Computed values

We ran HSE06 hybrid DFT on α-rhombohedral B (-0.8% uniaxial strain along [11-20]) and found that its calculated band gap is 1.98 eV. When unstrained B (β-rhombohedral, R-3m) is measured, the band gap is 1.56 eV.
We ran HSE06+D3(BJ) on Sb2S7 (P-1) (-3% biaxial strain in the (001) plane, other dimensions held) and found that its calculated band gap is 1.89 eV.
When InSeO3F (P-1) is calculated with B1WC, the calculated band gap is 4.59 eV.
When C2H5NO2 (P3_1) (at 4 GPa) is calculated with DFT-LDA, the calculated band gap is 4.81 eV. As measured, C2H5NO2 (P31) at ambient pressure has an optical gap of 4.86 eV (UV-vis transmission).
When RbZnCdBO3Cl2 (R3) (at 0.5 GPa) is calculated with PBEsol0, the calculated band gap is 5.45 eV.
We ran evGW0@r2SCAN on LiAg2PSe4 (I-4) (on the lattice of LiAg2SbSe4) and found that its calculated band gap is 1.97 eV.
We ran r2SCAN meta-GGA on HfPd4In3 intermetallic (R-3m) and found that its calculated band gap is 0.00 eV.
We ran r2SCAN meta-GGA on PbGe2SeTe2 (I4/mmm) and found that its calculated band gap is 0.48 eV.
When ordered In0.2Al0.4Ga0.4Sb (Cm) (Imm2 order) is calculated with HSE06 hybrid DFT, the calculated band gap is 1.07 eV.
We ran PBEsol+DMFT on CoPt3 intermetallic (Pm-3m) (+0.75% uniaxial strain along [110]) and found that its calculated band gap is 0.00 eV.
We ran HSE06 hybrid DFT on PbZn2O3 (Immm) and found that its calculated band gap is 2.75 eV.
We ran HSE06 hybrid DFT on the cesium titanium tungsten nitride Cs2TiWN4 (I-4) and found that its calculated band gap is 2.48 eV.
We ran HSE06 hybrid DFT on CO2 (Fm-3m) (at 6 GPa) and found that its calculated band gap is 0.00 eV.
When rock salt CdS (at 7.5 GPa) is calculated with r2SCANh, the calculated band gap is 1.31 eV. In experiments on CdS (wurtzite, zincblende) at ambient pressure, the band gap is 2.42 eV (300 K, direct).
We ran HSE06 hybrid DFT on Ag3PO4 (P-43n) (+0.8% uniaxial strain along [001]) and found that its calculated band gap is 1.79 eV.
We ran revTPSS on 1T-PdSe2 (-2.4% uniaxial strain along [0001]) and found that its calculated band gap is 0.00 eV. Measurements on unstrained PdSe2 (layered pentagonal, Pbca) find a band gap of 0.5 eV (optical transmission and reflection).
We ran DFT (PBEsol) on Ru2Ni3PtAl6 (P4/mmm) and found that its calculated band gap is 0.00 eV.
We ran DFT (PBEsol) on ordered Sn2SiTe0.5Se0.5 (P-6m2) and found that its calculated band gap is 0.00 eV.
When MgAg2SiTe4 (I-42m) (-0.5% uniaxial strain along [110]) is calculated with DFT (PBEsol), the calculated band gap is 0.54 eV.
When Li12As2BiP (Imm2) (-2.4% uniaxial strain along [010]) is calculated with PBE0-1/3, the calculated band gap is 1.90 eV.
We ran r2SCAN+D3(BJ) on rhombohedral S (-0.75% biaxial strain in the (11-20) plane) and found that its calculated band gap is 2.16 eV. As measured, unstrained S (Fddd) has a band gap of 2.6 eV (300 K).
When KNa2Au3AsP (P1) is calculated with GW (G₀W₀@r2SCAN), the calculated band gap is 0.24 eV.
When SrCaSe4 (P4/nbm) is calculated with GW (G₀W₀@r2SCAN), the calculated band gap is 1.97 eV.
We ran SCAN0 on the sodium thallium indium bromide Na2TlInBr4 (Imma) and found that its calculated band gap is 3.92 eV.
We ran DFT-LDA on AgCuAuSn intermetallic (Pmmm) and found that its calculated band gap is 0.00 eV.
We ran HSE06 hybrid DFT on orthorhombic BaSi2 (+2.4% biaxial strain in the (100) plane) and found that its calculated band gap is 1.33 eV. As measured, unstrained BaSi2 (Pnma) has a band gap of 1.3 eV.
We ran r2SCAN meta-GGA on MnFe2PdCo2 intermetallic (P4mm) and found that its calculated band gap is 0.00 eV.
We ran r2SCAN+rVV10 on the hafnium zirconium molybdenum telluride HfZr2MoTe8 (C2/m) and found that its calculated band gap is 0.00 eV.
When Ru5Rh intermetallic (C2/m) (-2.4% biaxial strain in the (001) plane) is calculated with r2SCAN+rVV10, the calculated band gap is 0.00 eV.
We ran DD-RSH-CAM on the strontium hafnium platinum oxide Sr2HfPtO6 (C2/m) (at 10 GPa) and found that its calculated band gap is 4.67 eV.
When HfPd6Sn intermetallic (P4/mmm) is calculated with DFT (PBEsol), the calculated band gap is 0.00 eV.
We ran DFT-LDA on SbSe2 (C2/m) (-2% biaxial strain in the (001) plane) and found that its calculated band gap is 0.55 eV.